Calculated properties

We ran SevenNet-l3i5 (machine-learned potential) on FePtCdPb [P4mm] (remark: without LO-TO splitting) and found that its top zone-centre optical mode is 166 cm⁻¹.
We ran r²SCAN on CoNi2B3 [C2/m, #12] (at 3 gigapascals) and found that its N(E) within ~0.4 eV of EF is 0.337 states/eV per atom.
We ran GGA-PBE on InAgO [P-42m, #111] and found that its E_form is -0.2 eV atom⁻¹.
We ran GGA-PBE on Al2Ti [Fm-3m, #225] and found that its C44 is 6.80 GPa, its Poisson's ratio from the Hill-averaged bulk and shear moduli is 0.452, its speed of sound (longitudinal, polycrystalline) is 5.346 km/s, its transverse elastic wave velocity in the polycrystal is 1.587 km/s and its Debye temperature from elastic wave velocities is 198.5 K.
When germanium-IV is calculated with LDA (remark: without LO-TO splitting), the top zone-centre optical mode is 256 cm⁻¹. As measured, Ge (diamond, Fd-3m) has a highest zone-centre phonon of 300.7 cm⁻¹ (single crystal, 298 K, Raman scattering).
When MgZnPI [P3m1] (at 8 GPa) is calculated with r²SCAN, the calculated energy band gap is 1.6 eV.
We ran PBE+D3(BJ) on IrTe2 [P-3m1] (+3% biaxial strain in the (0001) plane, other dimensions held) (remark: without LO-TO splitting) and found that its top zone-centre optical mode is 164 cm⁻¹.
We ran r²SCAN on zirconium(III) nitride [P6_3/mmc, #194] (biaxial ε∥ = -1.6%, (0001) plane) and found that its calculated energy band gap is 0.0 eV. As measured, unstrained ZrN (NaCl type, Fm-3m) has a band gap of 0 eV (a metal, no gap).
When PbSi7C8 [P3m1] (on the lattice of GeSi7C8) is calculated with GFN1-xTB (tight binding), the calculated energy band gap is 1.5 eV.
When GaAlO3 [R-3] is calculated with PBE+D3(BJ), the calculated energy band gap is 3.7 eV. In the lab, GaAlO3 (alloy, R-3c) shows a band gap of 6.45 eV (film, XPS energy-loss onset).
When B2PSb [R3m, #160] (at 8 gigapascals) is calculated with LDA (remark: without LO-TO splitting), the top zone-centre optical mode is 827 cm⁻¹.
We ran r²SCAN on a sheet of PtPdS4 and found that its valence band maximum below the vacuum level is 6.6 eV.